formula; symmetry; system; method; remark; result; observed
Ag; Fm-3m; -; RPBE; -; bulk modulus B 72 GPa; bulk modulus 103.6 GPa
B11 TiAg; P4/nmm; (100) face, t_film = 8.6 Å; EAM (force field); -; specific surface energy 1.30 J m⁻²; -
Si7C; P-43m; -; DFT-PBE; doubtful: it includes the strain energy of another functional's geometry; ΔE_mix vs. Fd-3m C and Fd-3m Si 173.0 meV atom⁻¹; -
SnCuO2; P4mm; nanosheet, number of layers: 1; DFT (LDA); -; cleaving energy 0.24 J m⁻²; -
SiC; I-4m2; In substituting for Si, under -1.2% of biaxial strain in the (001) plane, 1 in 16; DFT-PBE; -; "length of lattice vector a 3.060 Å; lattice parameter c 4.500 Å; mean distance between the dopant and its 4 nearest neighbours 2.135 Å; change in average atomic volume 1.966 %"; -
MgBi2TiS6; R3; Zn substituting for Bi (site 2 of 2), 1 in 6; DFT (LDA); doubtful; "net spin magnetic moment per cell 0.000 Bohr magnetons; largest atomic spin magnetic moment 0.000 Bohr magnetons"; -
Co2PtPd; Pmmm; (110) face, t_film = 4.4 Å; DFT-PBEsol; -; magnetization M 1.21 μB/atom; -
KTaO3; Pm-3m; neutral missing tantalum atom, supercell of 40 atoms; DFT-PBE; -; "avg. 1NN radial relaxation around the defect (+ outward, − inward) 0.115 Å; maximum host-atom displacement 0.132 Å"; -
InAlPSb; R3m; (11-20) surface, 6.4 Å film; DFT-PBE; -; "avg. NN distance rNN 2.525 Å; height difference between the highest and lowest nuclei in the film 5.254 Å; shortest interatomic distance 2.374 Å"; -
WCo; P-6m2; (11-20) face, t_film = 4.0 Å; RPBE; -; magnetization M 0.65 μB/atom; -
ZrSeS; -; nanosheet; PET-OMat-S (machine-learned potential); doubtful: the cell and its end members may not have kept one structure; mixing energy relative to isostructural ZrS2 and ZrSe2 sheets 1.176 meV atom⁻¹; -
VB2; -; (11-20) slab, roughly 8 Å in thickness, outermost V sites occupied by Cr; DFT-PBE; -; work function Φ 5.57 eV; -
WMoS2Se2; Pm; nanosheet, number of layers: 1; PBE+D3(BJ); -; ΔEf -0.70 eV per atom; -
SnZrF6; P2/c; -; DFT (LDA); -; theoretical Eg^dir 3.980 eV; -
tetragonal WSi2; -; -; DFT-PBE; -; average volume per atom 13.7 A^3/atom; volume 13.48 Å³/atom (diffraction)
Nd2NiO4; I4/mmm; N substituting for O (4-fold site), 12.5% N; DFT-PBEsol; -; "near-Fermi-level density of states (DOS, window half-width ≈ 0.4 eV) 1.630 states/eV per atom; spin polarization around the Fermi energy 87.36 %; net spin magnetic moment per cell 9.301 Bohr magnetons; largest atomic spin magnetic moment 2.558 Bohr magnetons"; -
AlB2-type MgB2; -; (11-20) face, t_film = 4.6 Å; PET-MAD-S 1.6 (machine-learned potential); -; specific surface energy 2.67 J m⁻²; -
hexagonal CdTe; -; (11-20) face, t_film = 11.7 Å; DFT-PBEsol; doubtful: it includes the strain energy of another functional's geometry; specific surface energy 0.23 J m⁻²; -
AgAsO2; C2; (001) surface, 18.9 Å film; DFT-PBEsol; -; IP 5.18 eV; -
Li4CaN2; I41/amd; (110) surface, 5.3 Å film; PBE+D3; -; work function Φ 2.52 eV; -
CdZnTe2; R3m; (11-20) face, t_film = 6.6 Å; HSE06@PBE; -; electron affinity 3.42 eV; -
Sn2Si5; R3m; Sb substituting for Sn (site 1 of 4), 1 in 12; DFT (LDA); -; near-Fermi-level density of states (DOS, window half-width ≈ 0.4 eV) 0.151 states/eV per atom; -
Ga2TeSe; -; neutral Se-on-Te antisite in a sheet, 36-atom cell, from the pure elements; PET-MAD-S 1.6 (machine-learned potential); -; ΔEf -0.60 eV; -
Ti3CN2; I4/mmm; (001) face, t_film = 6.4 Å; RPBE; -; theoretical energy gap 0.00 eV; -